At the r²SCAN shifted to the HSE06 gap level, 1:2 ordered perovskite barium magnesium niobium oxide shows a photon energy at which the direct absorption coefficient reaches 1 μm⁻¹ of 4.64 eV, a calculated onset–gap separation (E_onset − E_gap) of 0.37 eV, a photon energy at which the direct absorption coefficient reaches 10 μm⁻¹ of 4.92 eV, a coefficient of direct absorption for 589 nm light of 0.00 per μm and a theoretical maximum power conversion efficiency of a 0.5 μm thick solar cell from direct absorption of 0.0 %.

At the r2SCAN level, BaPdPbSn2 (I4mm) shows a formation energy from the elements of -0.63 eV per atom.

At the r²SCAN+U level, CrTi2O5 (P-1, no. 2) shows an effective mass of electrons at an angle of 14° to the crystallographic b axis of 2.8 m0, a conduction-band effective mass 27° off the bc-plane normal of 3.8 m0 and an effective mass of electrons at an angle of 27° to the crystallographic c axis of 8.9 m0.

According to r²SCAN shifted to the HSE06 gap, NaH2PO4·H2O (Pna2_1, no. 33) has a photon energy at which the direct absorption coefficient reaches 1 μm⁻¹ of 7.83 eV, a calculated onset–gap separation (E_onset − E_gap) of 0.68 eV, a photon energy at which the direct absorption coefficient reaches 10 μm⁻¹ of 8.97 eV, a coefficient of direct absorption for 589 nm light of 0.00 per μm and a theoretical maximum power conversion efficiency of a 0.5 μm thick solar cell from direct absorption of 0.0 %.

According to HSE06, CuRh3O6 (Cmmm, no. 65) has a calculated band gap of 0.00 eV.

According to r2SCAN, Ba2Rh2Ge (C2/c, no. 15) has an average partial charge on barium by Bader partitioning of 1.12 e, an average partial charge on rhodium by Bader partitioning of -0.99 e and an average partial charge on germanium by Bader partitioning of -0.26 e.

According to r2SCAN, Y2CuSn2 (C2/m) has an elastic stiffness C46 of -1.1 GPa.

According to r²SCAN+rVV10, IrCl4F6 (P2_1/c, no. 14) has a site-projected magnetic moment of Ir of 1.09 Bohr magnetons.

At the r2SCAN level, Mn2Rh9Zn (P4/mmm, no. 123) shows a manganese 3d density of states at the Fermi energy per eV per manganese atom of 0.54, a rhodium 4d density of states at the Fermi energy per eV per rhodium atom of 1.13 and a zinc 3d density of states at the Fermi energy per eV per zinc atom of 0.025.

At the r²SCAN+U level, NaFeF3 (Cmcm) shows a max. atomic-sphere spin moment ms of 3.47 Bohr magnetons, a mean spin splitting ⟨ΔEs⟩ of the filled bands (topmost 1 eV) of 0.000 eV, an average spin splitting in the lowest 1 eV of unoccupied states of 0.003 eV and an energy of the most stable non-altermagnetic spin configuration with respect to the most stable altermagnetic one of 0.0 meV per magnetic atom. In experiments on NaFeF3 (Pnma), the ordered moment is 4.242 μB (for Fe, powder neutron diffraction).

At the r²SCAN + SOC level, Na3AgZr2Se6 (C2/m, no. 12) shows a spin splitting of the valence band of 0.00 meV, a valence-band spin-splitting coefficient α of 0.00 eV Å, a conduction-band spin splitting Δc of 0.00 meV and a conduction-band spin-splitting coefficient α of 0.00 eV Å.

At the r2SCAN level, La3Pt8Ge (R3m, no. 160) shows a lightness (L*) of 78, a CIELAB red-green coordinate a* of -1, a CIELAB b* of 1 and a C* of 2.

At the r²SCAN+U level, ZnVO(SeO3)2 (P2_1/c, no. 14) shows a magnetic polarization J of 0.038 T.

According to r2SCAN, Sc3Ga4 (I4/mmm, no. 139) has a resistivity × MFP, worst axis of 13.9 ×10⁻¹⁶ Ω m².

According to r2SCAN, BaGe5 (Imma) has a barium 5d density of states at the Fermi energy per eV per barium atom of 0.20, a germanium 4s density of states at the Fermi energy per eV per germanium atom of 0.054 and a germanium 4p density of states at the Fermi energy per eV per germanium atom of 0.17.

At the r2SCAN level, Sr2LaZn6 (P6/mmm, no. 191) shows an electric field gradient Vzz at Sr of -1.44 ×10²¹ V/m², an EFG asymmetry parameter η at the Sr site of 0.00, a magnitude of the Sr quadrupole coupling constant of 10.6 MHz, a highest zero-field quadrupole resonance frequency of the Sr nuclei of 1.77 MHz, an electric field gradient Vzz at La of -9.28 ×10²¹ V/m² and an EFG asymmetry parameter η at the La site of 0.00.

According to r2SCAN, Ca2MgCu4Ge3 (P-4m2, no. 115) has an average partial charge on calcium by Bader partitioning of 1.40 e, an average partial charge on magnesium by Bader partitioning of 1.49 e, an average partial charge on copper by Bader partitioning of -0.53 e and an average partial charge on germanium by Bader partitioning of -0.73 e.

According to r2SCAN, SrNiIrCu (R3m, no. 160) has a density of states at the Fermi energy of 0.43 per eV per atom.

According to r²SCAN+rVV10 shifted to the HSE06 gap, Tl4La3YS8 (R-3m) has a real part of the refractive index at 589 nm with the electric field perpendicular to c of 2.72 and a refractive index for 589 nm light polarised parallel to the c-axis of 2.76.

At the r2SCAN level, Ti5Pt6Zn (Immm) shows a density of states at the Fermi level with spin-orbit coupling of 0.64 per eV per atom and a cohesive energy including spin-orbit coupling of 5.55 eV per atom.

According to r2SCAN, Ca2Ga3Sn (Cm, no. 8) has a lightness (L*) of 80, a CIELAB red-green coordinate a* of -5, a CIELAB b* of -4 and a C* of 7.

At the r²SCAN+rVV10 shifted to the HSE06 gap level, NpS2Cl2 (C2/m) shows a calculated onset–gap separation (E_onset − E_gap) of 0.03 eV, a photon energy at which the direct absorption coefficient reaches 10 μm⁻¹ of 2.10 eV, a coefficient of direct absorption for 589 nm light of 10 per μm and a theoretical maximum power conversion efficiency of a 0.5 μm thick solar cell from direct absorption of 23.0 %.

At the r²SCAN + SOC level, RbLiAl2Cl8 (R-3, no. 148) shows a spin splitting of the valence band of 0.00 meV, a valence-band spin-splitting coefficient α of 0.00 eV Å, a conduction-band spin splitting Δc of 0.00 meV and a conduction-band spin-splitting coefficient α of 0.00 eV Å.

According to r2SCAN, Rh4AgIn5 (P4/mmm, no. 123) has an unscreened free-electron (Drude) plasma energy of 4.90 eV, a smallest principal value of unscreened ħω_p of 4.63 eV, a lowest-energy plasmon of 13.13 eV, a −ε′/ε″ (633 nm) of 0.19, a solar absorptance αs (opaque) of 41 % and a VLT (10 nm film) of 32 %.